DFT results

Formula; Space group; Case; Method; Remark; Computed minimum vertical band gap [eV]; observed
Zr2HfO6; P-3m1; -; PBE; -; 3.705; -
gallium nitride GaN; -; -; PBE; -; 1.942; band gap 3.45 eV (wurtzite, 298 K)
willemite-II Si3N4; -; at 12 GPa; PBE0@PBE; -; 6.566; Si3N4 (c (cubic), Fd-3m) at ambient pressure: band gap 4.8 eV
scandium indium aluminum nitride ScInAlN3; Imm2; -1.5% [001] uniaxial strain, lateral dimensions fixed; PBE; -; 1.967; -
Y2HfGeO7; Cm; ε_[010] = +0.8%, uniaxial; HSE06@PBE; -; 6.122; -
lead zirconium titanium oxide Pb2ZrTiO6; I4/m; +3% (001) biaxial strain; HSE06; -; 3.517; -
GaAl2N3; P3m1; +1% biaxial strain in the (0001) plane; PBE; -; 3.022; GaAl2N3 (alloy, P63mc): band gap 4.87 eV (film, optical transmittance and reflectance)
HfS2; P42/nmc; -; PBE; -; 0.760; -
zirconium sulfide ZrS2; Fd-3m; -; GW (G0W0 from PBE); -; 1.072; -
WMoS3Te; P3m1; -; vdW-DF-cx; -; 0.847; -
lithium tantalum oxide Li5TaO5; C2/m; -; PBEsol; doubtful; 3.819; -
lead hafnium zirconium oxide Pb3HfZr2O9; Cmmm; -; HSE06@PBE; -; 3.547; -